Hf2O8SiSn (I-4m2, no. 119), under biaxial strain of -1.5% in the (001) plane | DFT (PBE) | calculated energy gap: 3.40 eV
diamond cubic elemental silicon | GFN1-xTB (tight binding) | volume: 22.0 Å³ per atom [experiment: volume 20.02 Å³/atom (300 K, diffraction)]
MoReS2Se2 (P-6m2, no. 187) | PBE+D3(BJ) | volume: 17.9 Å³ per atom
AlBGa2N4 (Cm, no. 8) | AM05 | electron effective mass: 0.33 m_0
IrO4Ti (Pmmm, no. 47), +1% [010] uniaxial strain | DFT (PBE) | DOS near EF (about ±0.4 eV): 0.279 states/eV per atom | strain energy per atom: 1.300 meV/atom | stress along the uniaxial loading direction (positive for tension): 4.042 GPa
BaO6PbSn2 (P4/mmm, no. 123), +1.6% [110] uniaxial strain | MACE-MPA-0 (machine-learned potential) | volume: 14.4 Å³ per atom
AlInN2 (R-3m) | WC (remark: doubtful) | orientationally averaged effective hole mass (harmonic average): 0.643 m_0
Na2LiOs2O6 (R-3) | DFT (PBE) | volume: 11.2 Å³ per atom
O7ScSi2Y (C2, no. 5), under biaxial strain of +2% in the (001) plane | CHGNet 0.3.0 (machine-learned potential) | strain energy per atom: 5.339 meV/atom | half-trace of the in-plane stress tensor (compression negative): 3.277 GPa
ZrWO5 (Pm), -3% biaxial strain in the (100) plane | DFT (PBEsol) | calculated energy gap: 1.70 eV
C3N4Ti7 (R3m, no. 160), under biaxial strain of -0.75% in the (11-20) plane | r2SCAN meta-GGA | a: 3.006 Å | unit-cell parameter c: 51.49 Å | theoretical density: 5.249 g/cm³ | average nearest-neighbor distance ⟨dNN⟩: 2.111 Å | shortest Ti nearest-neighbour distance: 2.099 Å | maximum distance from Ti to its first-shell neighbors: 2.164 Å
AsGeMgN (P3m1, no. 156) | MACE-MPA-0 (machine-learned potential) | lowest Γ-point phonon frequency excluding acoustic modes (imaginary reported as negative): 144.3 cm⁻¹